Computed values

formula  space group  system  functional  remark  result  expt.
Ru3LiS6  P-3m1  -  PBE+D3(BJ)  -  ρ_calc 5.288 g cm⁻³; mean NN distance 2.371 Å; lattice parameter a 3.450 Å; cell length c 15.31 Å; average distance from the Ru site to its 6 nearest neighbors 2.366 Å  -
PbAg2  P6/mmm  -  MACE-MPA-0 (machine-learned potential)  -  volume per atom 23.1 Å³ per atom  -
LiSbS3  R3c  -  r2SCAN+rVV10  doubtful: it includes the strain energy of another functional's geometry  heat of formation -0.54 eV atom⁻¹  -
GeSi5  Pmma  uniaxial strain ε = -2.4% along [010]  GFN1-xTB (tight binding)  -  volume per atom 22.1 Å³ per atom  -
β-cobalt  -  -  PBE  -  magnetization M 1.62 Bohr magnetons per atom  saturation moment per atom 1.7 μB (close-packed cubic)
hexagonal NiSe  P63/mmc  -  LDA  -  volume per atom 14.3 Å³ per atom  volume 15.51 Å³/atom (diffraction)
Ag5FBr4  I4/mmm  under 6 GPa pressure  r2SCAN  -  volume per atom 21.4 Å³ per atom  -
β-silicon nitride  P63/m  -  RPBE  -  volume per atom 10.8 Å³ per atom  volume 10.39 Å³/atom (200 K, diffraction)
nickel oxide (NiO)  P42/mmc  constrained to the PdO lattice  revPBE  -  electronic DOS in a window of about ±0.2 eV centered on the Fermi energy 0.676 states/eV per atom; Fermi-surface average of vF 1.959 10⁵ m/s; spin polarisation of the electronic states near the Fermi level -10.66 %; largest on-site spin moment 0.344 Bohr magnetons  unstrained NiO (phase not stated): ordered moment 1.9 μB (for Ni, antiferromagnetic ordered phase)
GaTlSeTe  P-6m2  uniaxial strain ε = -2.25% along [1-100]  PBE+D3(BJ)  -  volume per atom 29.7 Å³ per atom  -
alpha-zinc phosphide  -  -  r2SCAN  -  volume per atom 18.3 Å³ per atom  volume 18.59 Å³/atom (diffraction)
MnCd2Te3  Cm  uniaxial strain ε = +1% along [010]  PBEsol  -  magnetization M 0.00 Bohr magnetons per atom  -
NbNO  I41md  (001) plane strained biaxially by +3%, remaining dimensions unchanged  PBEsol  -  energy relative to the unstrained structure 36.10 meV/atom; average in-plane stress (σxx + σyy)/2 (tensile > 0) 14.26 GPa  -
PbCuPt2  Fm-3m  -  PET-MAD-S 1.6 (machine-learned potential)  -  heat of formation -0.02 eV atom⁻¹  -
pyrite-type platinum diphosphide  Pa-3  -  PBEsol  doubtful  electron band mass 0.24 m₀  -
AlBNSb  P-6m2  -  PET-OMAD-S+D3(BJ) (machine-learned potential)  -  heat of formation 0.32 eV atom⁻¹  -